Simulation summary

We ran SCAN on cubic Ga4AsN3 in P-43m and found that its calculated band gap is 0.00 eV.
When monoclinic Ga4PAsSb2 in Pm is calculated with HSE06+D3(BJ), the calculated band gap is 0.63 eV.
We ran GW (G₀W₀@PBE) on trigonal InGa2P3 in P3m1 (pressurized to 8 GPa) and found that its calculated band gap is 1.86 eV.
When cubic Ge5SiN8 in F-43m ((001)-plane biaxial strain: -3%) is calculated with GLLB-SC, the calculated band gap is 3.35 eV.
We ran revPBE on rhombohedral YLuO3 in R-3c and found that its calculated band gap is 3.24 eV.
When tetragonal MnFeNi6 in P4/mmm (under uniaxial strain of +1.6% in the [001] direction, other dimensions fixed) is calculated with PBE, the calculated band gap is 0.00 eV.
When tetragonal Sr2AlTaO6 in P4/mmm is calculated with HSE06@PBE, the calculated band gap is 2.96 eV.
When orthorhombic LuCrO3 (pressurized to 6 GPa) is calculated with PBE0 (remark: not the ground state), the calculated band gap is 5.04 eV.
Measurements on ZrIrSi (Pnma) find a band gap of 0 eV (C37 (Co2Si type), a metal, no gap). When orthorhombic ZrIrSi in Pnma is calculated with r2SCAN, the calculated band gap is 0.00 eV.
When a free-standing 2D crystal of Bi2Se3 is calculated with HSE06@PBE, the calculated band gap is 1.69 eV.
We ran GW (G₀W₀@PBE) on tetragonal PbTiO3 in P4mm and found that its calculated band gap is 3.24 eV.
We ran PBEsol on monoclinic Na2HPO4 in P21 (+0.5% axial strain in the [010] direction) and found that its calculated band gap is 4.83 eV.
When rhombohedral TaCr3Si4 in R3 is calculated with PBEsol, the calculated band gap is 0.00 eV.
We ran HSE06 on a sheet of GaSe and found that its calculated band gap is 3.09 eV.
We ran HSE06@PBE on monoclinic Zn4SSe2Te in Pm and found that its calculated band gap is 1.51 eV.
When BiGaAl2Sb4 in P-4m2 is calculated with HSE06, the calculated band gap is 0.47 eV.
When hexagonal MoPBr in P-6m2 is calculated with LAK, the calculated band gap is 0.00 eV.
We ran PBEsol on monoclinic PbBi in C2/m (-1% axial strain in the [100] direction) and found that its calculated band gap is 0.00 eV.
In experiments on WSSe (P3m1), the optical gap is 1.84 eV (film, 1 layer, photoluminescence band centre). We ran HSE06@PBE on monoclinic WSSe in Pm and found that its calculated band gap is 1.29 eV.
We ran HSE06@PBE on beta-ZrMo2O8 ((010)-plane biaxial strain: +3%) and found that its calculated band gap is 4.58 eV.
As measured, YNbO4 (C2/c) has an optical gap of 4.4 eV (at an unstated temperature, from Tauc plots of transmittance, on a single crystal). We ran GW (G₀W₀@PBE) on YNbO4 in P21 (-2.4% biaxial strain in the (100) plane) and found that its calculated band gap is 3.71 eV.
We ran PBEsol on rhombohedral Li2TaNbO6 in R-3 ((0001)-plane biaxial strain: +1.5%) and found that its calculated band gap is 2.68 eV.
When cubic FeCoAl2 in Fm-3m is calculated with PW91, the calculated band gap is 0.00 eV.
When monoclinic SnSi5C6 in Cm ((001)-plane biaxial strain: -2%) is calculated with revPBE, the calculated band gap is 1.33 eV.